At the HSE06 level, K2Pb2O3 (I213) shows a computed lowest direct bandgap of 2.35 eV. According to r²SCAN, MgIn2SnAs4 (I-42m) has a computed lowest direct bandgap of 0.60 eV. At the HSE06 level, TaSbO4 (Pnna) shows a computed lowest direct bandgap of 4.17 eV and a computed energy gap including spin-orbit interaction of 4.12 eV. Measurements on TaSbO4 (Pna21) find a band gap of 3.7 eV (powder, diffuse reflectance). At the HSE06 level, wurtzite gallium monophosphide (P63mc) shows a computed lowest direct bandgap of 2.17 eV and a computed energy gap including spin-orbit interaction of 2.13 eV. Experiment gives GaP (P63mc) a band gap of 2.19 eV (nanostructure, film, 10 K, photoluminescence excitation). Experiment gives GaP (wurtzite, P63mc) a band gap of 2.13 eV (nanostructure, 4 K). At the HSE06 level, KSnBr3 (potassium tin tribromide) (Pnma) shows a computed lowest direct bandgap of 3.43 eV. According to HSE06, tetragonal calcium titanium trioxide perovskite has a computed lowest direct bandgap of 3.89 eV. In experiments on CaTiO3 (orthorhombic perovskite, Pnma), the smallest direct gap is 3.5 eV (Gamma-Gamma, approximate). At the HSE06 level, SnGeO4 (Cmmm) shows a computed lowest direct bandgap of 2.93 eV. At the HSE06 level, La2SiO5 (P21/c) shows a computed lowest direct bandgap of 6.30 eV and a computed energy gap including spin-orbit interaction of 6.22 eV. Experiment gives it an optical gap of 4.94 eV (undoped, indirect Tauc plot, diffuse reflectance). At the HSE06 level, BaVN2 (Cmce) shows a computed lowest direct bandgap of 1.33 eV. According to HSE06, Mg2Cd2Te3Se (Cm) has a computed lowest direct bandgap of 2.08 eV and a computed energy gap including spin-orbit interaction of 1.80 eV. According to r²SCAN+U, σ-Ni2P2O7 (P21/c) has a computed lowest direct bandgap of 4.26 eV. According to HSE06, BaHgGeTe4 (Ama2) has a computed lowest direct bandgap of 1.05 eV and a computed energy gap including spin-orbit interaction of 0.82 eV. At the HSE06 level, orthorhombic tin(II) tungstate shows a computed lowest direct bandgap of 2.41 eV, a computed energy gap including spin-orbit interaction of 2.31 eV, a volumetric mass density of 7.31 g cm⁻³ and an energy relative to competing phases of 11 meV per atom. As measured, SnWO4 (Pnna) has a band gap of 1.7 eV (α, approximate). As measured, SnWO4 (β, P213) has a band gap of 2.7 eV (approximate). At the HSE06 level, beta-Ca3Al2N4 shows a computed lowest direct bandgap of 3.75 eV. At the HSE06 level, Mg2Cd2TeSe3 (C2) shows a computed lowest direct bandgap of 2.38 eV. According to HSE06, Mg3(PO4)2 (magnesium orthophosphate) (P-1) has a computed lowest direct bandgap of 7.08 eV. According to HSE06, CaMnSe2 (R-3m) has a computed lowest direct bandgap of 2.68 eV. According to HSEsol, Sc2GeSe4 (Fd-3m) has a computed lowest direct bandgap of 1.26 eV, a volumetric mass density of 4.51 g cm⁻³ and an energy relative to competing phases of 91 meV per atom. According to r²SCAN, Ag2TeS3 (Cc) has a computed lowest direct bandgap of 1.58 eV. At the HSE06 level, ThNiSn (F-43m) shows a computed lowest direct bandgap of 0.61 eV. According to HSE06, Al2CS (Pna21) has a computed lowest direct bandgap of 3.65 eV. According to HSE06, SnHPO3 (stannous phosphite) (Cc) has a computed lowest direct bandgap of 4.64 eV. According to HSE06, Mg2HgSe3 (Cmc21) has a computed lowest direct bandgap of 2.31 eV and a computed energy gap including spin-orbit interaction of 2.19 eV. According to HSE06, U2O5 (uranium(V) oxide) (C2/c) has a computed lowest direct bandgap of 3.14 eV. According to HSE06, La5C2Br9 (P-1) has a computed lowest direct bandgap of 2.32 eV. According to HSE06, cuspidine-type Gd4Ga2O9 has a computed lowest direct bandgap of 5.23 eV and a computed energy gap including spin-orbit interaction of 5.21 eV. At the HSE06+D3 level, AgAlSnTe4 (I-4) shows a computed lowest direct bandgap of 1.73 eV, a computed energy gap including spin-orbit interaction of 0.78 eV, a volumetric mass density of 5.81 g cm⁻³ and an energy relative to competing phases of 27 meV per atom. According to HSE06, Sr6YSc(BO3)6 (R-3) has a computed lowest direct bandgap of 6.61 eV and a computed energy gap including spin-orbit interaction of 6.55 eV. According to HSE06, Ag3PO4 (trisilver phosphate) (P-43n) has a computed lowest direct bandgap of 1.92 eV and a computed energy gap including spin-orbit interaction of 1.76 eV. According to r²SCAN+U, GdMn3V4O12 (Im-3) has a computed lowest direct bandgap of 0.45 eV. At the HSE06 level, K2NiF4-type K2MgF4 shows a computed lowest direct bandgap of 8.99 eV. According to HSE06, CoSc7Cl12 (R-3) has a computed lowest direct bandgap of 0.60 eV.